Formula & Space group & System & expt. & Functional & Result \\
\hline
YRu2GeSi & I4mm & - & - & DFT-r2SCAN & unit-cell edge length a 4.198 Å; lattice parameter c 9.685 Å; calculated density 7.623 g/cc; average nearest-neighbor distance 2.530 Å; shortest Si–X distance (X in the first shell) 2.348 Å; longest Si–neighbour distance in the first coordination sphere 2.556 Å \\
NiAu4Cu2 & I4/mmm & - & - & DFT-r2SCAN & unit-cell edge length a 5.615 Å; lattice parameter c 7.005 Å; calculated density 14.64 g/cc; average nearest-neighbor distance 2.647 Å \\
NbNi4Ga & C2/m & -1% biaxial strain in the (010) plane & - & DFT-r2SCAN & unit-cell edge length a 8.188 Å; lattice constant b 3.499 Å; lattice parameter c 5.356 Å; calculated density 9.092 g/cc; average nearest-neighbor distance 2.536 Å; shortest Ni–X distance (X in the first shell) 2.530 Å \\
ZrTe3 & P21/m & - & a = 5.892, b = 3.923, c = 10.097 Å (powder X-ray diffraction, on the paper's own axes), density = 6970 kg/m³ & r2SCAN+D3(BJ) & unit-cell edge length a 5.909 Å; lattice constant b 3.929 Å; lattice parameter c 10.19 Å; calculated density 6.713 g/cc; average nearest-neighbor distance 2.895 Å; cell angle beta (conventional cell) 97.49 degrees \\
Hf2SnSe6 & P-3m1 & biaxial ε_∥ = +1%, (0001) plane & - & HSE06+D3 & unit-cell edge length a 3.801 Å; lattice parameter c 18.95 Å; calculated density 6.649 g/cc; average nearest-neighbor distance 2.681 Å; shortest Hf–X distance (X in the first shell) 2.673 Å; longest Hf–neighbour distance in the first coordination sphere 2.674 Å \\
HfRuRhIn & F-43m & - & - & DFT-r2SCAN & unit-cell edge length a 6.417 Å; calculated density 12.50 g/cc; average nearest-neighbor distance 2.779 Å \\
K4SSe & R-3m & - & - & DFT-r2SCAN & unit-cell edge length a 5.335 Å; lattice parameter c 26.13 Å; calculated density 2.068 g/cc; average nearest-neighbor distance 3.231 Å; mean nearest-neighbour (NN) distance of potassium for a coordination number of 4 3.267 Å \\
MgCd2ZnTe4 & Pmm2 & - & - & DFT-HSE06 & unit-cell edge length a 4.546 Å; lattice constant b 9.114 Å; lattice parameter c 6.427 Å; calculated density 5.144 g/cc; average nearest-neighbor distance 2.743 Å; mean nearest-neighbour (NN) distance of cadmium for a coordination number of 4 2.833 Å \\
β-mercury(II) sulfide & - & - & a = 5.903 Å (metacinnabar), density = 7.73 g/cm³ (β (black), powder) & r2SCAN+D3(BJ) & unit-cell edge length a 5.908 Å; calculated density 7.495 g/cc; average nearest-neighbor distance 2.558 Å; shortest interatomic distance involving Hg 2.558 Å \\
LuYO3 & P2_1/m & - & - & DFT-r2SCAN & unit-cell edge length a 5.430 Å; lattice constant b 3.702 Å; lattice parameter c 8.042 Å; calculated density 6.443 g/cc; average nearest-neighbor distance 2.165 Å; cell angle beta (conventional cell) 96.11 degrees \\
rhombohedral tungsten(IV) sulfide & - & [11-20] axis strained uniaxially by +2.4% & unstrained WS2 (3R, R3m): density = 7.73 g/cm³; unstrained WS2 (rhombohedral, R3m): a = 3.162, c = 18.5 Å & rev-vdW-DF2 & unit-cell edge length a 3.180 Å; lattice parameter c 18.43 Å; calculated density 7.542 g/cc; average nearest-neighbor distance 2.410 Å; shortest W–X distance (X in the first shell) 2.410 Å; longest W–neighbour distance in the first coordination sphere 2.430 Å \\
MgHg4STe4 & I-4m2 & +1.5% biaxial strain in the (001) plane & - & DFT-r2SCAN & unit-cell edge length a 4.637 Å; lattice parameter c 31.03 Å; calculated density 6.816 g/cc; average nearest-neighbor distance 2.766 Å; shortest Te–X distance (X in the first shell) 2.798 Å; longest Te–neighbour distance in the first coordination sphere 2.852 Å \\
Ga2Al3As3Sb2 & Imm2 & - & - & DFT-r2SCAN & unit-cell edge length a 4.152 Å; lattice constant b 4.156 Å; lattice parameter c 29.33 Å; calculated density 4.519 g/cc; average nearest-neighbor distance 2.529 Å \\
ordered HgSe0.75S0.25 & Amm2 & at 3 gigapascals & - & DFT-r2SCAN & unit-cell edge length a 4.335 Å; lattice constant b 10.35 Å; lattice parameter c 10.13 Å; calculated density 7.827 g/cc; average nearest-neighbor distance 2.555 Å; shortest S–X distance (X in the first shell) 2.491 Å \\
InAl3P2As2 & Cm & - & - & DFT-r2SCAN & unit-cell edge length a 13.30 Å; lattice constant b 4.016 Å; lattice parameter c 6.963 Å; calculated density 3.694 g/cc; average nearest-neighbor distance 2.411 Å; cell angle beta (conventional cell) 100.0 degrees \\
InGa2P3 & P3m1 & biaxial ε_∥ = -1.6%, (0001) plane & - & DFT-r2SCAN & unit-cell edge length a 3.895 Å; lattice parameter c 9.814 Å; calculated density 4.472 g/cc; average nearest-neighbor distance 2.376 Å; shortest Ga–X distance (X in the first shell) 2.345 Å; longest Ga–neighbour distance in the first coordination sphere 2.379 Å \\